Simulation summary

r2SCAN meta-GGA run on monoclinic Rb3(N3)F2 in #12 finished: volume = 22 Å^3/atom
r2SCAN+rVV10 run on orthorhombic antimony oxybromide (SbOBr) in #57 finished: volume = 24 Å^3/atom
r2SCAN meta-GGA run on double perovskite LiLa2SbO6 finished: volume = 13 Å^3/atom; vs experimental value: volume 12.81 Å³/atom (diffraction)
r2SCAN meta-GGA run on rhombohedral radium lead phosphide RaPb2P2 in #166 finished: volume = 32 Å^3/atom
r2SCAN+D4 run on Bi4S3Br6 in P31m finished: volume = 33 Å^3/atom
r2SCAN+rVV10 run on orthorhombic BaAu2GeSe4 in #23 finished: volume = 28 Å^3/atom
r2SCAN meta-GGA run on CrP2 in Cmc21 finished: volume = 13 Å^3/atom
r2SCAN+D3 run on cubic BaGa3SCl3 in #221 finished: volume = 28 Å^3/atom
r2SCAN+rVV10 run on tetragonal potassium aluminate (KAlO2) in #92 finished: volume = 14 Å^3/atom; vs experimental value: KAlO2 (Pbca): volume 14.35 Å³/atom (diffraction)
r2SCAN meta-GGA run on tetragonal TlBAs2 in #122 finished: volume = 20 Å^3/atom
r2SCAN meta-GGA run on BaCo2In6Ga3 in P6/mmm finished: volume = 21 Å^3/atom
r2SCAN meta-GGA run on tetragonal intermetallic LuSc5Rh4 in #123 finished: volume = 19 Å^3/atom
optB86b-vdW run on trigonal Ge2As2Se5 in #164 finished: volume = 23 Å^3/atom
r2SCAN meta-GGA run on hexagonal cadmium titanium nitride CdTi3N2 in #194 finished: volume = 13 Å^3/atom
r2SCAN+rVV10 run on orthorhombic lithium beryllium selenide Li2BeSe2 in #72 finished: volume = 18 Å^3/atom
r2SCAN+rVV10 run on Ca5Hf2Ta2N8 in P-3m1 finished: volume = 14 Å^3/atom